DFT results

According to HSE06 hybrid DFT, AlZn3 (space group R-3m) (+3% biaxial strain in the (0001) plane) (remark: doubtful: differences from other cells or methods may come from unequal k-meshes, smearings or other settings) has an E(ε) − E(0) of 12.41 meV per atom and an average in-plane stress (tensile positive) of 3.845 GPa.
At the PBEsol on HSE06 bands with spin–orbit coupling level, half-Heusler NbRuSb (under biaxial strain of -1.2% in the (001) plane) shows an orientation-averaged mobility of holes at room temperature of 120.0 cm²/Vs, a μ_h (strain-plane average, 300 K) of 107.5 cm²/Vs and a hole mobility μ_h normal to the plane of strain at room temperature of 145.0 cm²/Vs.
At the rVV10 level, Zn2Al2Se5 (space group P-3m1) shows a lowest optical phonon frequency at Γ (imaginary shown as negative) of -84.85 cm⁻¹.
According to DFT-LDA, InAuSb2 (space group Pmm2) (remark: doubtful: the cells may differ in a second way, such as a distortion that only some of them made, so their differences needn't come from the stated change; without LO-TO splitting) has a maximum zone-center phonon frequency (no LO-TO splitting) of 163 cm⁻¹.
At the WC level, BaRhCoAs2 (space group I-4m2) shows an electronic DOS in a window of about ±0.2 eV centered on the Fermi energy of 0.871 states/eV per atom.
According to WC, Cd3Sc3As3SeS2 (space group Cm) (remark: doubtful: it includes the strain energy of another functional's geometry) has an energy of mixing ΔE_mix (reference states: CdScAsS and CdScAsSe, both in space group R3m) of -0.103 meV per atom.
At the DFT-LDA level, Cd3Hg2Te5 (space group Imm2) (remark: doubtful: the gap is so narrow that the bands may be crossed or inverted) shows a computed bandgap of 0.07 eV.
According to r2SCAN meta-GGA, Cu2CdGeSeTe3 (space group Cm) (under biaxial strain of +1.5% in the (001) plane) has a lattice parameter a of 8.722 angstrom, a cell parameter along the b axis of 8.742 angstrom, a c-axis lattice parameter of 7.194 angstrom, a calculated density of 5.843 g cm⁻³, a ⟨d_NN⟩ of 2.526 angstrom and a minimum first-shell distance around Te of 2.573 angstrom.
According to GGA-PBEsol, ZnAl2ZrN4 (space group Pm) (remark: without LO-TO splitting) has a maximum zone-center phonon frequency (no LO-TO splitting) of 742 cm⁻¹.
According to GGA-PBEsol, Ba4CuAuO4Cl2 (space group C2/m) has a static k value of 9.1.
At the PET-OMAD-S (machine-learned potential) level, Ti2N (space group R-3m) shows an average volume per atom of 12.1 Å3/atom. Experimentally, Ti2N (I41/amd) has a volume of 12.58 Å³/atom (diffraction).
At the optB88-vdW level, MgZr2Al (space group I4/mmm) shows an average volume per atom of 20.7 Å3/atom.
At the r2SCAN meta-GGA level, Sc2InAlN4 (space group Cmmm) shows an enthalpy of formation of -1.32 eV/atom.
According to HISS, SrZn2GaSi (space group I4mm) has an electronic DOS in a window of about ±0.2 eV centered on the Fermi energy of 0.192 states/eV per atom.
According to GGA-PBEsol, Ti3TaNb2Mn3Ru3 (space group Cmm2) has an electronic DOS in a window of about ±0.4 eV centered on the Fermi energy of 0.373 states/eV per atom, a Voigt–Reuss–Hill shear modulus of 103.5 GPa, a modulus of elasticity (Hill average) of 271.0 GPa, an ω_max(Γ) of the simulation cell of 341.8 cm⁻¹, an energy of mixing ΔE_mix (reference states: TiNbMnRu and TiTaMnRu, both in space group P4mm) of 0.18 meV per atom and a VRH Poisson's ratio of 0.309.
At the GGA-PBEsol level, Mg4Pt3AuGa2 (space group C2) shows an average volume per atom of 17.6 Å3/atom.
According to GGA-PBEsol, CsLiAuBi (space group Ama2) (remark: without LO-TO splitting) has a maximum zone-center phonon frequency (no LO-TO splitting) of 277 cm⁻¹.
At the r2SCAN-L level, Zr3TiNb2N6 (space group C2/m) shows an enthalpy of formation of -1.60 eV/atom.
According to PBEsol0, NaIrTe2 (space group R3m) has a computed direct gap E_g,dir of 2.119 eV.
At the WC level, Ni4N (space group Pm-3m) shows an average volume per atom of 10.1 Å3/atom.
According to GGA-PBEsol, Cu3GeN (space group Pm-3m) has a lowest optical phonon frequency at Γ (imaginary shown as negative) of -78.15 cm⁻¹.
At the PET-OMAD-S (machine-learned potential) level, Ti5Al2 (space group C2/m) (at 6 GPa) shows a lowest optical phonon frequency at Γ (imaginary shown as negative) of 171.5 cm⁻¹.
At the r2SCAN meta-GGA level, Li3VO4 (space group I-42m) shows a lowest optical phonon frequency at Γ (imaginary shown as negative) of 246.5 cm⁻¹, a mean clamped-ion dielectric constant of 3.080, a long-wavelength refractive index n_∞ averaged over polarisation directions of 1.755 and a birefringence Δn (n_e − n_o) of -0.002.
At the GGA-PBEsol level, AuCoS2 (space group P63/mmc) shows an incompressibility of 126 GPa.